Calculated properties

formula & symmetry & system & theory & volume per atom [Å³ per atom] & measured \\
\hline
ordered Ge$_{0.5}$Si$_{0.5}$O$_2$ & I$\bar{4}$ & -1.5% biaxial strain parallel to (110) & PET-OMat-S (machine-learned potential) & 15.6 & - \\
CuGe$_2$O$_5$Sn & P3m1 & ε_[1$\bar{1}$00] = -0.75%, uniaxial & rev-vdW-DF2 & 14.7 & - \\
pre-perovskite O$_3$PbTi & I4/m & +0.75% biaxial strain parallel to (001) & GGA-PBEsol & 14.6 & unstrained O3PbTi (I4/m): volume = 14.65 Å³/atom (293 K, diffraction) \\
Ge$_2$PbSi & R3m & ε_[1$\bar{1}$00] = -3%, uniaxial & PET-OMat-S (machine-learned potential) & 26.9 & - \\
rutile O$_2$Ti & P4$_2$/mnm & +3% biaxial strain parallel to (001) & GGA-PBE & 11.1 & unstrained O2Ti (P42/mnm): volume = 10.40 Å³/atom (diffraction) \\
CoCuTi$_2$ & P4/mmm & -1% biaxial strain parallel to (100) & SevenNet-0 (machine-learned potential) & 13.7 & - \\
BiNaNb$_2$O$_6$ & Fm$\bar{3}$m & - & GGA-PBEsol & 12.7 & - \\
zinc-blende AlAs & - & -0.8% biaxial strain parallel to (110) & GGA-PBE & 23.3 & unstrained AlAs (F-43m): volume = 22.67 Å³/atom (diffraction) \\
Au$_2$In & P6$_3$/mmc & - & GGA-PBEsol & 18.5 & - \\
open-framework Si (Si24) & Cmcm & - & GGA-PBE & 22.1 & Si (Fd-3m): volume = 20.02 Å³/atom (298 K, diffraction) \\
MnNi$_3$Pt$_3$Ru & P4mm & +1% biaxial strain parallel to (001) & GGA-PBE & 13.6 & - \\
ordered Ge$_{0.5}$Sn$_{0.5}$TaC & P3m1 & - & DFT-LDA & 16.4 & - \\
N$_3$Ti$_2$Zr & P$\bar{3}$m1 & -3% biaxial strain parallel to (0001) & PET-MAD-S 1.6 (machine-learned potential) & 10.1 & - \\
NbSi$_8$Ti$_3$ & Pmm2 & - & GGA-PBEsol & 14.1 & - \\
ordered Hf$_{0.5}$Zr$_{0.5}$O$_2$ & C2/m & - & GGA-PBE & 14.4 & - \\
ordered ZnS$_{0.5}$Se$_{0.5}$ & Amm2 & - & rev-vdW-DF2 & 20.0 & - \\